First-principles data

When a gallium dopant on a cobalt site (Ga_Co) (6-fold site) in Ti₄Co₇Ge₆ (space group Im-3m) (1 out of 14) is calculated with r2SCAN, the cell length a is 7.662 Å, the average of the 6 shortest interatomic distances from the doping site is 2.507 Å and the relative change in mean atomic volume is 2.844 %.

When Ba₂SrB₂O₆ (space group R-3m) is calculated with r2SCAN, the cell length a is 5.513 Å and the c-axis length is 18.83 Å.

We ran r2SCAN on C substituting for N in Sc3GeN2 (space group P63/mmc) (1 in 12) and found that its cell length a is 3.231 Å, its c-axis length is 18.76 Å, its average of the 6 shortest interatomic distances from the doping site is 2.259 Å and its relative change in mean atomic volume is 1.052 %.

When Sn5STe4 (space group C2/m) is calculated with r2SCAN, the cell length a is 7.673 Å, the cell length b is 4.430 Å and the c-axis length is 18.17 Å.

Measurements on Sn (I4/mmm) find a = 3.182, c = 5.831 Å (diffraction). Measurements on Sn (phase not stated) find a density of 7.3 g/cm³ (293 K, higher of two allotrope values). We ran PBEsol on bct Sn (space group I4/mmm) and found that its cell length a is 3.947 Å, its c-axis length is 3.373 Å, its calculated density is 7.500 g/cc, its mean nearest-neighbor separation is 3.261 Å and its min. internuclear distance is 3.261 Å.

Experimentally, SiO2 (P41212) has a = 4.97, c = 6.94 Å (low-cristobalite). When alpha-cristobalite SiO2 (space group P41212) is calculated with r2SCAN, the cell length a is 4.990 Å and the c-axis length is 6.932 Å.

When Zn substituting for Ga in Ga4P3As (space group I-42m) (12.5% Zn) is calculated with r2SCAN, the cell length a is 5.478 Å, the c-axis length is 11.07 Å, the average of the 4 shortest interatomic distances from the doping site is 2.374 Å and the relative change in mean atomic volume is -0.410 %.

When a gallium dopant on a tin site (Ga_Sn) in La₆Sn₂NO (space group Fm-3m) (1 out of 8) is calculated with r2SCAN, the cell length a is 10.15 Å, the average of the 12 shortest interatomic distances from the doping site is 3.555 Å and the relative change in mean atomic volume is -0.319 %.

We ran r2SCAN on MgAg₂Sn (space group P4/mmm) and found that its cell length a is 4.287 Å and its c-axis length is 4.217 Å.

When In3Ga5As8 (space group R3m) is calculated with r2SCAN, the cell length a is 4.124 Å and the c-axis length is 81.11 Å.

When NaH2S2O4 (space group C2) is calculated with HSE06, the cell length a is 15.18 Å, the cell length b is 6.421 Å and the c-axis length is 5.397 Å.

We ran r2SCAN on NbWMo₂Co₁₂ (space group Imm2) and found that its cell length a is 5.073 Å, its cell length b is 8.189 Å and its c-axis length is 8.787 Å.

In experiments on BaTiO3 (Amm2), a = 3.99, b = 5.669, c = 5.682 Å (diffraction, on the paper's own axes). When BaTiO3 (space group Amm2) is calculated with r2SCAN, the cell length a is 3.963 Å, the cell length b is 5.716 Å and the c-axis length is 5.748 Å.

When Cu substituting for Nb in A15 Nb3Sn (space group Pm-3n) (1 in 24) is calculated with r2SCAN, the cell length a is 5.290 Å, the average of the 14 shortest interatomic distances from the doping site is 3.088 Å and the relative change in mean atomic volume is -0.828 %.

When V substituting for Fe in Fe (space group Fm-3m) (1 in 27) is calculated with PBEsol (remark: doubtful), the cell length a is 3.441 Å, the average of the 12 shortest interatomic distances from the doping site is 2.460 Å and the relative change in mean atomic volume is 3.213 %.

We ran r2SCAN on a zinc dopant on a silver site (Zn_Ag) (next to 9 Ag and 1 Sc) in ScAg₅ (space group P4/mmm) (1 out of 20) and found that its cell length a is 3.430 Å, its c-axis length is 9.173 Å, its average of the 10 shortest interatomic distances from the doping site is 2.844 Å and its relative change in mean atomic volume is -0.727 %.